When rhombohedral Ni2Fe3(01-15) (R-3m, #166) is calculated with r2SCAN meta-GGA, the surface energy σ is 2.1 J/m².
When monoclinic ReVO4 (C2/m, #12) is calculated with r²SCAN+DMFT at 600 K with no U on the anions, the ratio of DMFT to DFT optical spectral weight up to 0.5 eV is 64 %, the T_vis of a 10 nm film from DMFT is 75.6 %, the DMFT-calculated solar-weighted absorptance of the optically smooth metal is 58 %, the α(633 nm) from DMFT is 29.6 per μm, the R(633 nm) from DMFT is 32 % and the band gap in the paramagnetic state (DMFT optics) is 0.0 eV.
When the (014) surface of BaCdO2 (Pnma) is calculated with r²SCAN+rVV10, the surface energy σ is 1.1 J/m².
We ran r2SCAN meta-GGA on Lu2AsTe (R-3m) (wavelength: 633, thickness: 10) and found that its CIELAB b* is -4, its CIELAB chroma is 5, its fraction of incident solar radiation absorbed by a flat surface is 60 %, its daylight transmittance at a film thickness of 10 nm is 55 %, its width of the hyperbolic energy window is 0.44 eV and its reflectance difference between polarizations at 633 nm is 5 points.
We ran HSE06+D3 on 1T-SnSe2 (P-3m1, #164) and found that its atomic volume is 25 Å³/atom. As measured, SnSe2 (P-3m1) has a volume of 25.64 Å³/atom (diffraction).
When Sr2MgWO6 (I4/m) (gap: HSE06, wavelength: 589, thickness: 500) is calculated with r²SCAN with independent particles and HSE06's gap, where absorption reaches 1 per μm, the optical absorption edge taken at α = 1 μm⁻¹ is 4.71 eV.
We ran r²SCAN+U on TmCrO4 (I41/amd) and found that its atomic volume is 13 Å³/atom. Measurements on it find a volume of 12.74 Å³/atom (diffraction).
We ran DFT (PBEsol) on Nb2InC MAX phase (P63/mmc) and found that its 300 K nanowire resistivity for a square cross section 8 nm on a side is 30.0 μΩ-cm.
When monoclinic AsTeSe3 (P2_1/m, #11) is calculated with r²SCAN+rVV10, from the Fermi surface, the mean plasma energy ħω_p is 2.13 eV.
When cubic ZnNbTi2(111) (Fm-3m, #225) is calculated with r²SCAN+rVV10, the surface energy σ is 2.2 J/m².
We ran r²SCAN, from the optical spectrum on Zr2Mo2C3 (C2/m) and found that its intraband plasma energy ħω_p is 4.01 eV.
We ran vdW-DF-cx on Sb2TeS2 (R3m) and found that its theoretical electronic band gap is 0.6 eV.
We ran r2SCAN meta-GGA on cubic InHfPt2 (Fm-3m, #225) and found that its theoretical electronic band gap is 0.0 eV.
When alpha-B2O3 is calculated with r²SCAN+U, the E_f is -2.6 eV atom⁻¹. Experimentally, it has a formation enthalpy of -1272.8 kJ/mol (α (hexagonal), single crystal).
When rhombohedral LaRbS2(0001) (R-3m, #166) is calculated with r2SCAN meta-GGA, the surface energy σ is 0.5 J/m².
When rhombohedral VTiS3 (R-3, #148) is calculated with r2SCAN meta-GGA, the maximum magnetic moment on an individual atom is 2.01 μB, the saturation magnetization is 0.00 T and the E(lowest non-FM order) − E(FM) is -49 meV per magnetic atom.
We ran r2SCAN meta-GGA on ScNi4Zn8 (I4/mmm) and found that its net magnetization is 0.0 μB/atom.
When tetragonal Nb5K2O9(100) (P4/mmm, #123) is calculated with r2SCAN meta-GGA, the surface energy σ is 1.1 J/m².
We ran Ziman's formula (on r²SCAN's electron-phonon coupling, with PBEsol's spin-orbit correction) on hexagonal GaHf2N (P6_3/mmc, #194) and found that its temperature coefficient of the phonon-limited resistivity at 300 K (r2SCAN, with any spin-orbit correction) is 0.377 % per K.
We ran r²SCAN+rVV10, harmonic on rhombohedral Cd4KAs3 (R-3m, #166) and found that its lowest zone-center optical phonon frequency from r2SCAN (imaginary modes shown as negative) is 35 cm-1, its largest vibrational wavenumber at the Brillouin-zone centre (r2SCAN, LO shift omitted) is 196 cm-1, its lowest wavenumber of the cell-doubling phonons calculated with r2SCAN (negative if imaginary) is 8 cm-1 and its highest frequency in the r²SCAN phonon dispersion is 208 cm-1.
We ran r²SCAN+rVV10 on trigonal ZrGe2O6 (P-31m, #162) and found that its atomic volume is 10 Å³/atom.
When orthorhombic Sc5SbSe4(010) (Immm, #71) is calculated with r2SCAN meta-GGA, the work function is 3.0 eV.
We ran r2SCAN meta-GGA on hexagonal Co3Nb2Ge (P6_3/mmc, #194) and found that its incompressibility is 197 GPa.
When orthorhombic Ag5Ca2 (Ibam, #72) is calculated with r2SCAN meta-GGA, the average interband ε2 from 800 to 2500 nm is 42.7, the average C_abs/V of a small sphere in water (λ = 700–1350 nm) is 2.9 μm² per μm³ and the average C_abs/V of a small sphere in water (λ = 400–700 nm) is 42.7 μm² per μm³.